Calculated properties

MoCo<sub>4</sub>Ni<sub>3</sub> [P-4m2]
functional: SCAN
magnetic moment: 0.84 μB/atom

L12 NbRu<sub>3</sub>
functional: CHGNet 0.3.0 (machine-learned potential)
lowest optical phonon at the zone centre (negative if imaginary): 43.81 cm⁻¹

B2 InRh, with the lattice vectors of ZrRh
functional: GGA-PBEsol
theoretical band gap: 0.00 eV

Sc2Ru3Cu3C2 [P-4m2]
functional: GGA-PBE
theoretical band gap: 0.00 eV

3C-Ag
functional: GGA-PBEsol
mean Fermi velocity: 14.16 10⁵ m/s
shear modulus (Hill average): 34.61 GPa
Young's modulus (Hill average): 94.73 GPa
elastic constant C11: 144.6 GPa
elastic constant C12: 108.0 GPa
elastic constant C44: 52.88 GPa
experiment: shear modulus = 30 GPa (bulk), Young's modulus = 75.8 GPa (298 K), C11 = 124 GPa (fcc, 298 K), C12 = 93.4 GPa (single crystal, 293 K), C44 = 46.4 GPa (single crystal, 300 K, ultrasonic pulse-echo)

BaAg<sub>2</sub>GeS<sub>4</sub> [I-42m]
functional: PET-OMat-S+D3(BJ) (machine-learned potential)
volume: 23.1 Å³/atom
experiment: volume = 23.36 Å³/atom (diffraction)

Pb<sub>2</sub>TiSnO<sub>6</sub> [Fm-3m], [110] axis strained uniaxially by -1%
functional: BLYP
energy relative to the unstrained cell: 0.460 meV/atom
uniaxial stress, positive in tension: -1.363 GPa

ordered NaBiS<sub>1.5</sub>Se<sub>0.5</sub> [Imm2]
functional: GGA-PBE
volume: 24.8 Å³/atom

ZrRuN2 [R-3m], +3.6% shear strain between [0001] and [1-100]
functional: r2SCAN meta-GGA
energy relative to the unstrained cell: 9.013 meV/atom
shear stress: 7.561 GPa

K4AgAuBi2 [C2/m], +0.5% biaxial strain in the (100) plane
functional: PBE+D3(BJ)
remark: doubtful
hole mass (harmonic mean over directions): 1.338 m_e

ZrS<sub>2</sub> [P2<sub>1</sub>/c], (001) biaxial strain, ε = +2.4%
functional: MACE-MPA-0+D3(BJ) (machine-learned potential)
volume: 19.8 Å³/atom

CrCl<sub>3</sub>, two-dimensional crystal, biaxial strain ε<sub>∥</sub> = +3%
functional: SevenNet-l3i5 (machine-learned potential)
lowest optical phonon at the zone centre (negative if imaginary): 105.1 cm⁻¹

CoGe [Pm-3m], with the lattice vectors of CoFe
functional: SevenNet-l3i5 (machine-learned potential)
elastic constant C11: 237.9 GPa
elastic constant C12: 245.6 GPa
elastic constant C44: 70.38 GPa

LaYAl2O6 [P-3m1]
functional: MACE-MPA-0+D3(BJ) (machine-learned potential)
remark: without LO-TO splitting
highest zone-center phonon: 851 cm-1

LaYGeI<sub>2</sub>, two-dimensional crystal, biaxial strain ε<sub>∥</sub> = +1.5%
functional: GGA-PBE
remark: doubtful
ionization potential: 4.90 eV

VSn<sub>2</sub>S<sub>6</sub> [P-3m1], uniaxially strained by +3% along [0001], zero transverse strain
functional: r²SCAN+rVV10
theoretical band gap: 0.00 eV